{"compound": "NiYIO₆", "space_group": "P312", "method": "HSE", "calculated minimum direct band gap [eV]": 3.95, "calculated Eg^SOC [eV]": 3.89}
{"compound": "PdSeBr₂", "space_group": "P1̄", "method": "HSE", "calculated minimum direct band gap [eV]": 1.91, "calculated Eg^SOC [eV]": 1.79}
{"compound": "AcGaP₂O₈", "space_group": "P3̄", "method": "r²SCAN", "calculated minimum direct band gap [eV]": 6.40, "calculated Eg^SOC [eV]": 6.03}
{"compound": "InCu₂BS₄", "space_group": "I4̄", "method": "HSE", "calculated minimum direct band gap [eV]": 2.44, "calculated Eg^SOC [eV]": 2.42}
{"compound": "C₄H₂₀N₁₈O₂", "space_group": "P1̄", "method": "HSE", "calculated minimum direct band gap [eV]": 5.61, "calculated Eg^SOC [eV]": 5.52}
{"compound": "TaTlRb₂S₄", "space_group": "I4̄", "method": "HSE", "calculated minimum direct band gap [eV]": 2.73, "calculated Eg^SOC [eV]": 2.46, "calculated lowest direct bandgap including spin-orbit interaction [eV]": 2.64}
{"compound": "AlGaCdTe₄", "space_group": "I4̄", "method": "HSE", "calculated minimum direct band gap [eV]": 2.12, "calculated Eg^SOC [eV]": 1.69, "calculated lowest direct bandgap including spin-orbit interaction [eV]": 1.82}
{"compound": "GaRhCl6", "space_group": "C2", "method": "HSE", "calculated minimum direct band gap [eV]": 3.55, "calculated Eg^SOC [eV]": 3.47}
{"compound": "double perovskite WMnBa₂O₆", "space_group": "Fm3̄m", "method": "GW (G₀W₀@r2SCAN)", "calculated minimum direct band gap [eV]": 3.19, "calculated Eg^SOC [eV]": 3.14, "QP renormalization factor Z_VBM": 0.72, "CBM quasiparticle weight Z": 0.78}
{"compound": "KZr2(AsO4)3", "space_group": "R-3c", "method": "r²SCAN", "calculated minimum direct band gap [eV]": 5.03}
{"compound": "Ti₂YNa₃Te₆", "space_group": "C2/m", "method": "HSE", "calculated minimum direct band gap [eV]": 0.99}
{"compound": "TiBaS₃", "space_group": "P2₁/m", "observed": "TiBaS3 (quasi-1D hexagonal, P63cm): band gap 0.28 eV (optical absorption), band gap 0.35 eV (polarised infrared transmission)", "method": "HSE", "calculated minimum direct band gap [eV]": 1.89, "calculated Eg^SOC [eV]": 1.82}
{"compound": "CuInSnSe4", "space_group": "Imma", "observed": "CuInSnSe4 (tetragonal): band gap 0.71 eV", "method": "HSE", "calculated minimum direct band gap [eV]": 0.82, "calculated Eg^SOC [eV]": 0.51, "calculated lowest direct bandgap including spin-orbit interaction [eV]": 0.70}
{"compound": "C7H6Cl2OS", "space_group": "P212121", "method": "HSE", "calculated minimum direct band gap [eV]": 4.48, "calculated Eg^SOC [eV]": 4.45}
{"compound": "RuRb₂Br₂Cl₄", "space_group": "I4/mmm", "method": "HSE", "calculated minimum direct band gap [eV]": 1.65}
{"compound": "TcCs₅O₄F₂", "space_group": "Amm2", "method": "HSE", "calculated minimum direct band gap [eV]": 2.52}